Calculations on cerussite (PbCO3) (Pnma) with vdW-DF2 yield an a-axis lattice constant of 6.338 angstrom, a unit-cell parameter b of 5.315 angstrom and a unit-cell parameter c of 8.684 angstrom. As measured, it has a = 5.19 Å (oP20, on the paper's own axes).
With PBE+D3, we obtain for rutile CoF2 (remark: D3 may have made this false) an a-axis lattice constant of 4.701 angstrom and a unit-cell parameter c of 3.205 angstrom. Measurements on it find a = 4.71, c = 3.2 Å (C4 (rutile) type).
Calculations on zircon TbVO4 with r2SCANh yield an a-axis lattice constant of 7.140 angstrom and a unit-cell parameter c of 6.278 angstrom. In the lab, it shows a = 7.166, c = 6.317 Å (zircon, powder x-ray diffraction).
With PBE, we obtain for Nb3Au (Pm-3n) an a-axis lattice constant of 5.236 angstrom. In the lab, Nb3Au (Pm-3n) shows a = 5.203 Å.
Calculations on ZrCl4 (zirconium chloride) (P2/c) with RPBE (remark: it relaxed far from the starting structure) yield an a-axis lattice constant of 7.488 angstrom, a unit-cell parameter b of 8.881 angstrom, a unit-cell parameter c of 6.488 angstrom and a unit-cell angle β of 106.66 degrees. Experiment gives it a = 6.361, b = 7.407, c = 6.256 Å (X-ray diffraction, on the paper's own axes).
Calculations on Sr4V2O4(Se2O5)(SeO3)4 (Fdd2) with vdW-DF-cx yield an a-axis lattice constant of 12.145 angstrom, a unit-cell parameter b of 24.992 angstrom and a unit-cell parameter c of 12.733 angstrom. As measured, Sr4V2O4(Se2O5)(SeO3)4 (Fdd2) has a = 12.158, b = 25.161 Å (single crystal, 296 K, single-crystal X-ray diffraction, on the paper's own axes).
With vdW-DF3-opt2, we obtain for 1T-CrTe2 (P-3m1) an a-axis lattice constant of 3.795 angstrom and a unit-cell parameter c of 6.046 angstrom. Measurements on it find a = 3.796, c = 6.026 Å (1.6 K, neutron powder diffraction).
Calculations on CrP4 (C2/c) with MS2 yield an a-axis lattice constant of 5.181 angstrom, a unit-cell parameter b of 10.856 angstrom, a unit-cell parameter c of 5.918 angstrom and a unit-cell angle β of 111.51 degrees. As measured, it has a = 5.191, b = 10.76, c = 5.771 Å (on the paper's own axes).
With PBE+D3, we obtain for PtSe2 (P-3m1) an a-axis lattice constant of 3.772 angstrom and a unit-cell parameter c of 4.826 angstrom. Measurements on it find a = 3.75, c = 5.06 Å (hexagonal).
Calculations on AlB2-type HfB2 with rVV10 yield an a-axis lattice constant of 3.148 angstrom and a unit-cell parameter c of 3.516 angstrom. In experiments on it, a = 3.141, c = 3.47 Å (ZrB2 type, hexagonal, X-ray diffraction).
With PBE0, we obtain for Ti2AlC MAX phase (P63/mmc) an a-axis lattice constant of 3.042 angstrom and a unit-cell parameter c of 13.664 angstrom. Experimentally, it has a = 3.058, c = 13.649 Å (polycrystal).
Calculations on orthorhombic ZnSb (Pbca) with PBEsol yield an a-axis lattice constant of 6.152 angstrom, a unit-cell parameter b of 7.670 angstrom and a unit-cell parameter c of 8.058 angstrom. In experiments on it, a = 6.162 Å (orthorhombic ZnSb, single crystal, 9 K, single-crystal XRD, on the paper's own axes).
Calculations on siderite (FeCO3) (R-3c) with revTPSS yield an a-axis lattice constant of 4.685 angstrom and a unit-cell parameter c of 15.234 angstrom. When FeCO3 (R-3c) is measured, a = 4.69, c = 15.3 Å (siderite).
With revTPSS, we obtain for B11 TiAu (P4/nmm) an a-axis lattice constant of 3.306 angstrom and a unit-cell parameter c of 6.041 angstrom. In the lab, TiAu (P4/nmm) shows a = 3.33 Å (TiCu type (B11), room-temperature phase).
Calculations on diamond-cubic Ge (Fd-3m) with B3LYP yield an a-axis lattice constant of 5.768 angstrom. Measurements on Ge (Fd-3m) find a = 5.658 Å (diamond, table headed low temperature).
Calculations on the Pt-Hg compound PtHg2 (P4/mmm) with r2SCANh yield an a-axis lattice constant of 4.742 angstrom and a unit-cell parameter c of 2.953 angstrom. Experimentally, PtHg2 (P4/mmm) has a = 4.675, c = 2.918 Å (PtHg2 type, tetragonal).
Calculations on Heusler Co2MnGe with MS2 yield an a-axis lattice constant of 5.670 angstrom. Measurements on it find a = 5.743 Å (L2_1 full Heusler).
With HSE06, we obtain for Cs2SnI6 (Fm-3m) an a-axis lattice constant of 11.951 angstrom. Experimentally, it has a = 11.628 Å (cubic vacancy-ordered perovskite, powder XRD).
Calculations on Nb3Se5Cl7 (P21/m) with revTPSS (remark: it relaxed far from the starting structure) yield an a-axis lattice constant of 9.395 angstrom, a unit-cell parameter b of 12.648 angstrom, a unit-cell parameter c of 8.894 angstrom and a unit-cell angle β of 116.60 degrees.
Calculations on K2FeGe3Se8 (P2_1) with MS2 yield an a-axis lattice constant of 7.445 angstrom, a unit-cell parameter b of 12.651 angstrom, a unit-cell parameter c of 17.607 angstrom and a unit-cell angle β of 97.01 degrees.
With SCAN, we obtain for La3CuGeSe7 (P6_3) an a-axis lattice constant of 10.739 angstrom and a unit-cell parameter c of 6.184 angstrom. Experiment gives it a = 10.62 Å (hexagonal).
With revTPSS, we obtain for Na2In2GeS6 (Cc) an a-axis lattice constant of 12.133 angstrom, a unit-cell parameter b of 8.041 angstrom, a unit-cell parameter c of 12.406 angstrom and a unit-cell angle β of 108.27 degrees. In the lab, it shows a = 12.165, b = 7.821, c = 12.236 Å (single crystal, 293 K, single-crystal X-ray diffraction, on the paper's own axes).
Calculations on Na2In2SiS6 (Cc) with SCAN yield an a-axis lattice constant of 12.012 angstrom, a unit-cell parameter b of 7.836 angstrom, a unit-cell parameter c of 12.272 angstrom and a unit-cell angle β of 108.44 degrees.
Calculations on grossular garnet Ca3Al2Si3O12 with rVV10 yield an a-axis lattice constant of 11.960 angstrom. In experiments on it, a = 11.851 Å (grossular, synthetic).
Calculations on CrVO4-type InVO4 with vdW-DF2 yield an a-axis lattice constant of 5.881 angstrom, a unit-cell parameter b of 8.762 angstrom and a unit-cell parameter c of 6.825 angstrom. In the lab, it shows a = 5.765, b = 8.542, c = 6.592 Å (diffraction, on the paper's own axes).
Calculations on layered Cs3Sb2I9 with PBE yield an a-axis lattice constant of 8.672 angstrom and a unit-cell parameter c of 10.659 angstrom. Experimentally, it has a = 8.42, c = 10.386 Å.
With vdW-DF2, we obtain for YNiSb (F-43m) an a-axis lattice constant of 6.539 angstrom. In experiments on it, a = 6.312 Å (diffraction).
Calculations on Th2S3 (thorium sulfide) (Pnma) with PBE yield an a-axis lattice constant of 10.876 angstrom, a unit-cell parameter b of 3.932 angstrom and a unit-cell parameter c of 10.933 angstrom. Measurements on it find a = 10.99, b = 3.96, c = 10.85 Å (diffraction, on the paper's own axes).
Calculations on wakefieldite (YVO4) with PBE yield an a-axis lattice constant of 7.191 angstrom and a unit-cell parameter c of 6.312 angstrom. As measured, YVO4 (I41/amd) has a = 7.12, c = 6.29 Å (zircon).
Calculations on U3Si (I4/mcm) with optB86b-vdW yield an a-axis lattice constant of 5.978 angstrom and a unit-cell parameter c of 8.517 angstrom. In experiments on U3Si (I4/mcm), a = 6.029, c = 8.696 Å (tI16).
Calculations on pyrite-type OsS2 with r2SCAN-L yield an a-axis lattice constant of 5.672 angstrom. In the lab, it shows a = 5.61 Å (pyrite).
Calculations on EuIr2Si2 (europium iridium silicide) (I4/mmm) with vdW-DF-cx yield an a-axis lattice constant of 4.083 angstrom and a unit-cell parameter c of 10.072 angstrom. In experiments on it, a = 4.084, c = 10.111 Å (300 K, synchrotron powder diffraction).